First-principles data

With r2SCAN meta-GGA, we obtain for KRb3AuICl2 (space group Pm) a highest zone-centre vibration of the computed cell of 130.9 cm⁻¹ and an energy of mixing from Rb4AuICl2 and K4AuICl2 in the P2/m structure of 1.428 meV/atom.
Calculations on V₂RhC (space group #166) with r2SCAN meta-GGA yield a resistivity at 300 K of 25.3 μΩ cm.
Calculations on CsBaGaCl6 (space group P312) with r2SCAN meta-GGA yield a mean electron effective mass of 0.87 electron masses.
With DFT (PBEsol), we obtain for Ge₂N₂O (space group #36) (uniaxial ε_[010] = +2%, ε⊥ = 0) an energy relative to the unstrained cell of 2.620 meV/atom and a uniaxial stress, positive in tension of 3.183 GPa.
With r2SCAN+SOC, we obtain for Sc2Te (space group I4/mmm) (+3% biaxial strain in the (001) plane) a volume of 23.5 Å³ per atom.
With r2SCAN+D3(BJ), we obtain for germanium ditelluride (space group #14) (at p = 1.5 GPa) (remark: without LO-TO splitting) a highest zone-center phonon frequency of 243 cm⁻¹.
Calculations on Ti2Ru2C3N (space group Cmmm) (on the lattice of Ti2Nb2C3N) with HSE06 hybrid DFT yield a calculated band gap of 0.00 eV.
With GW (G0W0@r2SCAN), we obtain for ordered In₀.₅Sc₀.₅N (space group #122) (at the lattice parameters of InGaN₂) a calculated band gap of 3.17 eV.
With DFT-LDA, we obtain for Al₄AsS₃ (space group #139) a density of states within about 0.4 eV of the Fermi level of 0.306 states/eV per atom.
With HISS+SOC, we obtain for Ta₂Al₃ (space group #83) a calculated band gap of 0.00 eV.
With rVV10, we obtain for rhombohedral tungsten disulfide (-0.8% strain applied along the [11̄00] axis) (remark: without LO-TO splitting) a highest zone-center phonon frequency of 414 cm⁻¹. In the lab, WS2 (P63/mmc) shows a highest zone-centre phonon of 438 cm⁻¹ (at 300 K, by infrared reflectance, on a pressed pellet).
With r2SCAN+rVV10, we obtain for TiReSeTe₃ (space group #156) a volume of 25.4 Å³ per atom.